Computed values

1. Pt₂GeSi in P2₁/m: SevenNet-0 (machine-learned potential) (remark: without LO-TO splitting) highest-frequency Γ mode without LO–TO splitting 343 1/cm
2. HfTe₅, 2D form, +1.5% biaxial strain in its plane: DFT-PBE (remark: doubtful: the k-points may have missed a band edge, or a crossing of bands) EA 4.40 eV
3. TiO₂ in P4₂/nmc, on the lattice of ZrO2: GW (G0W0 from PBE) calculated lowest direct band-gap energy E_dir 3.111 eV [expt.: unstrained TiO2 (anatase, I41/amd): smallest direct gap = 3.98 eV (experiment quoted from earlier work)]
4. Nb₂CGe in P6₃/mmc, on the lattice of Nb2CSn: DFT-r2SCAN DOS within ~0.2 eV of E_F 0.441 states/eV per atom
5. InAl₂As₂Bi in P3m1: PET-OMAD-S (machine-learned potential) bulk modulus 52 GPa
6. GeHfCSn in P3m1: WC DOS within ~0.2 eV of E_F 0.558 states/eV per atom
7. Li₂NiAlO₄ in C2/m: DFT-PBEsol shortest Al–neighbor distance in the first coordination shell 1.885 angstrom, longest Al–neighbour distance in the first coordination sphere 1.925 angstrom
8. GaAl3O6 in R-3: GW (G0W0 from PBE) calculated lowest direct band-gap energy E_dir 7.393 eV [expt.: GaAl3O6 (alloy, R-3c): band gap = 7.88 eV (film, XPS energy-loss onset)]
9. Ir2PtPdSi4 in Pm, -2.4% biaxial strain in the (001) plane: PET-MAD-S 1.6 (machine-learned potential) total energy per atom referenced to zero strain 18.41 meV atom⁻¹, average in-plane stress (tensile positive) -8.762 GPa
10. RuSe2 in Pnnm, -2.4% uniaxial strain along [010]: GW (G0W0 from PBE) calculated lowest direct band-gap energy E_dir 1.195 eV
11. Ga₇Te₁₀ in R32, at 4 GPa: PET-MAD-S 1.6 (machine-learned potential) average volume per atom 28.4 Å3/atom [expt.: Ga7Te10 (R32) at ambient pressure: volume = 31.10 Å³/atom (diffraction)]
12. InGaSTe in Pm: DFT-PBE bulk modulus 24 GPa